MgMn3Te4 (P-4m2, No. 115)
functional: GGA-PBEsol
lattice constant a: 4.390 Å
c: 12.47 Å
mass per unit volume: 4.833 g/cc
mean distance to the closest neighbouring atom: 2.678 Å

WMn2Al (Fm-3m, No. 225)
functional: PET-OMat-S (machine-learned potential)
formation energy from the elements: -0.24 eV per atom

AlBNSb (P-6m2, No. 187), on the lattice of AlBNAs
functional: LDA
computed band gap Eg: 0.00 eV

hcp Ru (P63/mmc)
functional: LDA
mass per unit volume: 12.79 g/cc
mean distance to the closest neighbouring atom: 2.617 Å
lattice constant a: 2.678 Å
c: 4.224 Å
minimum pair distance r_min around Ru sites: 2.617 Å
experiment: density 12.2 g/cm³ (at STP), a = 2.705, c = 4.281 Å (hcp (A3), 293 K)

CrNbC (P2/m, No. 10)
functional: PET-OMat-S (machine-learned potential)
G_Hill: 107.0 GPa
Hill Young's modulus EH: 276.9 GPa

ScIn2BN4 (Pm)
functional: PET-MAD-S 1.6 (machine-learned potential)
remark: without LO-TO splitting
ω_max(Γ): 1028 1/cm

Mg2ZrGeN4 (Cm, No. 8)
functional: HSE06@PBE
computed Eg (direct): 1.112 eV

ZrTiO4 (zirconium titanate) (Pmma, No. 51), -3% biaxial strain in the (001) plane
functional: GGA-PBEsol
computed band gap Eg: 2.32 eV
experiment: unstrained ZrTiO4 (alloy, Pbcn): band gap 3.65 eV (diffuse reflectance at room temperature)

Ca2ScNbO6 (P4/mmm, No. 123)
functional: MACE-MPA-0+D3(BJ) (machine-learned potential)
remark: without LO-TO splitting
ω_max(Γ): 821 1/cm

K2Ag2GeSe4 (Fddd, No. 70)
functional: GGA-PBE
lowest q = 0 optical phonon frequency ν_opt (minus sign if imaginary): 23.70 1/cm

cubic BaZrO3 (Pm-3m)
functional: HSE06@PBE
computed Eg (direct): 5.247 eV
experiment: smallest direct gap 4.86 eV (cubic perovskite, UV-visible transmittance)

Ba2BiTaO6 (Pmm2, No. 25), +4.5% biaxial strain in the (001) plane, other dimensions held
functional: GGA-PBE
mean distance to the closest neighbouring atom: 2.147 Å
shortest Bi–neighbor distance in the first coordination shell: 2.146 Å
maximum first-shell bond length around bismuth: 2.580 Å

WMoN2 (Pmm2, No. 25), +0.75% uniaxial strain along [100]
functional: LDA
density of electronic states g(E) within roughly 0.2 eV on either side of the Fermi level: 0.504 states/eV per atom
avg. Fermi velocity vF: 5.680 10⁵ m/s
energy relative to the unstrained structure: 1.010 meV atom⁻¹
σ (uniaxial, tension positive): 4.302 GPa

NbMoV2O8 (Pmmm, No. 47)
functional: GGA-PBE
atomic volume: 11.0 Å³ per atom

Li2SiO3 (lithium metasilicate) (Cmc2_1, No. 36), -2.4% biaxial strain in the (100) plane
functional: GGA-PBE
computed Eg (direct): 6.058 eV

Ta4GeC3 (P-43m, No. 215), +1.5% uniaxial strain along [001]
functional: LDA
lowest q = 0 optical phonon frequency ν_opt (minus sign if imaginary): 96.01 1/cm